DFT results

Calculations on MgCdS2 [#26] with HSE06 yield a calculated band gap E_g of 3.25 eV.

Calculations on S_Se (site 1 of 2) in ScSe [#194] (substituted fraction x = 1/16) with r2SCAN yield a near-Fermi-level density of states (DOS, window half-width ≈ 0.4 eV) of 0.462 states/eV per atom.

Calculations on Nb5Ir7 [#25] with HSEsol yield a near-Fermi-level density of states (DOS, window half-width ≈ 0.4 eV) of 0.653 states/eV per atom.

With HSE12, we obtain for La2Ni2Sn(100) surface [#127] (3.7 Å slab) a work function Φ of 2.30 eV.

With HSE06, we obtain for Ni_Pd in BaPd2Al9 [#191] (substituted fraction x = 1/4) a near-Fermi-level density of states (DOS, window half-width ≈ 0.4 eV) of 0.291 states/eV per atom.

Calculations on Hf2Zr2PtAu3 [#107] with r2SCAN+SOC yield a heat of formation of -0.69 eV atom⁻¹.

Calculations on v_Rh (q = 0) (next to 4 Pt, 4 Rh and 4 V) in VRh2Pt [#40] (32-atom simulation cell, with respect to the elemental phases) with vdW-DF3-opt2 (remark: doubtful: it includes the strain energy of another functional's geometry) yield an E_f of 2.08 eV.

Calculations on fergusonite LuNbO4(110) surface (4.7 Å slab) with r2SCAN+D3(BJ) yield an electron affinity χ of 2.27 eV.

Calculations on monoclinic wolframite-type CuWO4(010) surface (16.6 Å slab) with HSEsol (remark: not the ground state) yield a calculated band gap E_g of 2.68 eV. When CuWO4 (phase not stated) is measured, the band gap is 2.3 eV (approximate, n-type).

Calculations on the (110) surface of rock-salt GaN [Fm-3m] (13.4 Å film) with HSE12 yield a calculated lowest direct bandgap of 1.364 eV. As measured, bulk GaN (wurtzite, P63mc) has a band gap of 3.5 eV.

With PBEsol, we obtain for Zr10Ga6N [#162] a near-Fermi-level density of states (DOS, window half-width ≈ 0.4 eV) of 0.829 states/eV per atom, a Hill-averaged shear modulus G_H of 61.01 GPa, a Young's modulus (Voigt–Reuss–Hill average) of 157.0 GPa, a C11 of 226.9 GPa, a C12 of 99.20 GPa and a C13 of 83.96 GPa.

Calculations on a nanosheet of MgSn3O4 with LDA (remark: doubtful) yield an electron affinity χ of 2.83 eV.

Calculations on ScAuZnAl(110) surface [#216] (6.8 Å slab) with r2SCAN yield a work function Φ of 4.12 eV.

With PBEsol, we obtain for a neutral Cs-on-Sr antisite in CsSrF3 [P4/mbm] (40-atom cell) a total magnetic moment per cell of 1 μB and a largest on-site spin moment of 0.164 μB.

Calculations on La7Bi3N2(010) surface [#65] (12.7 Å slab) with HISS yield a work function Φ of 2.49 eV.

With r2SCAN, we obtain for PdPt3Te3Se5 [#146] a mixing energy relative to PdPt3Se8 and PdPt3Te8 in the R-3 structure of -8.296 meV/atom, a ν_VRH of 0.373, a polycrystalline P-wave velocity of 3.826 km/s, a polycrystalline shear wave velocity of 1.723 km/s and a Debye temperature from elastic wave velocities of 207.6 K.

Calculations on Co23B6 [#225] with r2SCAN+rVV10 (remark: doubtful: it includes the strain energy of another functional's geometry) yield a heat of formation of -0.11 eV atom⁻¹.

Calculations on the (11-20) surface of SrPtAl2 [R-3m] (8.6 Å film) with MGGAC yield a work function Φ of 3.67 eV.

With PBEsol, we obtain for NbMoPtAl5 [#25] a near-Fermi-level density of states (DOS, window half-width ≈ 0.4 eV) of 0.456 states/eV per atom.

With PBEsol, we obtain for In4PAs3(10-10) surface [#166] (3.4 Å slab) an E_surf of 0.58 J/m².

With LDA, we obtain for Zr3AlSe [#63] (remark: doubtful: it includes the strain energy of another functional's geometry) a heat of formation of -0.69 eV atom⁻¹.

With r2SCAN+rVV10, we obtain for a neutral Ga-on-Pd antisite (site 5 of 5) in VPd14Ga [P4/mmm] (32-atom cell) a near-Fermi-level density of states (DOS, window half-width ≈ 0.4 eV) of 0.891 states/eV per atom.

With rev-vdW-DF2, we obtain for V_Pt (q = 0) (site 1 of 4) in Pt4SSe5Te2 [#1] (periodic cell with 24 atoms) a near-Fermi-level density of states (DOS, window half-width ≈ 0.4 eV) of 0.329 states/eV per atom.

With MACE-MPA-0 (machine-learned potential), we obtain for a neutral N interstitial in Ti4N [Cmmm] (30-atom cell, Ti-rich) an E_f of -0.03 eV.